The (100) surface of HfTiO4 (I-4m2) (7.8 Å film) was studied in LDA, where its conduction band minimum below the vacuum level equals 4.3 eV.
Within r²SCAN+D3(BJ)-ATM, a tetragonal ordered Sc$_{0.5}$Al$_{0.5}$N(110) slab (P4/mmm, No. 123) (slab thickness = 10.7 Å) is found to have a conduction band minimum below the vacuum level of 2.0 eV.
In the lab, GeTe (R3m) shows an electron affinity of 4.2 eV (2e+20 carriers per cm³, from Al-Al2O3-GeTe junction, tunnelling). Within HSEsol, an alpha-germanium telluride(11-20) slab (slab thickness = 16.6 Å) is found to have a conduction band minimum below the vacuum level of 4.0 eV.
an orthorhombic Cu$_{2}$O$_{3}$Sr(100) slab (Cmmm, No. 65) (slab thickness = 3.9 Å) was studied in WC, where its conduction band minimum below the vacuum level equals 4.5 eV.
A (010)-oriented film of zirconia (≈8 Å thick, Zr → Sn substitution at the outermost Zr sites) was studied in PBE, where its conduction band minimum below the vacuum level equals 4.1 eV.
a Na3As-type rubidium arsenide(0001) slab (slab thickness = 16.3 Å) was studied in WC, where its conduction band minimum below the vacuum level equals 0.8 eV.
Within HSE06+D3(BJ), an orthorhombic AsGaIn$_{2}$Sb$_{2}$(010) slab (Imm2, No. 44) (slab thickness = 19.9 Å) is found to have a conduction band minimum below the vacuum level of 4.4 eV.
a monoclinic Al$_{3}$As$_{3}$GaIn$_{2}$P$_{3}$(010) slab (Cm, No. 8) (slab thickness = 18.2 Å) was studied in WC, where its conduction band minimum below the vacuum level equals 4.0 eV.
Within HSE06, a two-dimensional structure of germanium arsenide is found to have a conduction band minimum below the vacuum level of 3.5 eV.
Within LDA, a rhombohedral ClLi$_{4}$N(11-20) slab (R-3m, No. 166) (slab thickness = 3.6 Å) is found to have a conduction band minimum below the vacuum level of 2.2 eV.
In experiments on InSe (layered, R3m), the electron affinity is 4.45 eV (few layers). A two-dimensional structure of gamma-indium monoselenide (R3m, No. 160) (1-layer) was studied in PBE+D4, where its conduction band minimum below the vacuum level equals 4.4 eV.
Within HSE06@PBE, a rhombohedral LaO$_{2}$Rb(11-20) slab (R-3m, No. 166) (slab thickness = 5.6 Å) is found to have a conduction band minimum below the vacuum level of 1.2 eV.
Within LDA, a two-dimensional structure of orthorhombic ordered SnS$_{0.5}$Se$_{0.5}$ (Amm2, No. 38) (1-layer) (remark: doubtful) is found to have a conduction band minimum below the vacuum level of 3.6 eV.
Within PBE, a two-dimensional structure of InSb$_{3}$Se$_{4}$Te$_{2}$ (remark: doubtful) is found to have a conduction band minimum below the vacuum level of 4.8 eV.
Within r2SCAN, a monoclinic ordered MgS$_{0.5}$Te$_{0.5}$(010) slab (Cm, No. 8) (slab thickness = 10.8 Å) is found to have a conduction band minimum below the vacuum level of 3.0 eV.
a tetragonal AlGeNa(100) slab (P4/nmm, No. 129) (slab thickness = 4.2 Å) was studied in PBE, where its conduction band minimum below the vacuum level equals 3.0 eV.
Within PBE+D3(BJ), a norsethite BaC$_{2}$MgO$_{6}$(11-20) slab (R-3m, No. 166) (slab thickness = 5.1 Å) is found to have a conduction band minimum below the vacuum level of 2.4 eV.
A two-dimensional structure of monoclinic Mo$_{2}$S$_{3}$Se$_{3}$W (Cm, No. 8) (2-layer) was studied in rev-vdW-DF2 (remark: doubtful), where its conduction band minimum below the vacuum level equals 4.3 eV.
Within HSE06, an orthorhombic perovskite sodium tantalate(001) slab (Pnma, No. 62) (slab thickness = 5.5 Å) is found to have a conduction band minimum below the vacuum level of 2.2 eV.
A (110)-oriented film of lead selenide (approximately 13 Å thick) was studied in HSE06@PBE, where its conduction band minimum below the vacuum level equals 3.7 eV.
A sheet of 4H-CdI2 (P63mc) (2 layers) was studied in HSE06@PBE, where its conduction band minimum below the vacuum level equals 3.7 eV.
a monoclinic GeN$_{4}$Si$_{2}$(010) slab (P2$_{1}$/m, No. 11) (slab thickness = 4.4 Å) was studied in rev-vdW-DF2, where its conduction band minimum below the vacuum level equals 5.4 eV.
a monoclinic AlGaS$_{3}$(010) slab (Cm, No. 8) (slab thickness = 7.2 Å) was studied in HSE06@PBE, where its conduction band minimum below the vacuum level equals 3.7 eV.
a monoclinic InN$_{4}$ScY$_{2}$(010) slab (C2/m, No. 12) (slab thickness = 8.4 Å) was studied in PBE, where its conduction band minimum below the vacuum level equals 2.7 eV.
Within PBE, a trigonal CdCrSTe(11-20) slab (P3m1, No. 156) (slab thickness = 7.6 Å) is found to have a conduction band minimum below the vacuum level of 4.3 eV.
Within LDA, a two-dimensional structure of Al$_{3}$BN$_{4}$ is found to have a conduction band minimum below the vacuum level of 2.6 eV.
a CuPt-ordered Ga$_{0.5}$Al$_{0.5}$As(11-20) slab (R3m, No. 160) (slab thickness = 8.1 Å) was studied in PBE+D3(BJ), where its conduction band minimum below the vacuum level equals 4.1 eV.
a rhombohedral CdPbSTe(11-20) slab (R3m, No. 160) (slab thickness = 8.4 Å) was studied in TPSS, where its conduction band minimum below the vacuum level equals 3.6 eV.
a trigonal ordered CdSe$_{0.5}$Te$_{0.5}$(11-20) slab (P3m1, No. 156) (slab thickness = 4.5 Å) was studied in r2SCAN, where its conduction band minimum below the vacuum level equals 3.5 eV.
Within PBEsol, a two-dimensional structure of Bi$_{3}$S$_{6}$Sb (remark: doubtful) is found to have a conduction band minimum below the vacuum level of 5.3 eV.
In the lab, the (10-10) surface of ZnO (P63mc) shows an electron affinity of 4.6 eV ((10-10) face). Within PBE, the (10-10) facet of zincite (zinc oxide) (slab thickness = 8.5 Å) is found to have a conduction band minimum below the vacuum level of 4.8 eV.
Within r²SCAN+D3(BJ)-ATM, a two-dimensional structure of 3R-tungsten disulfide (2-layer) is found to have a conduction band minimum below the vacuum level of 4.0 eV.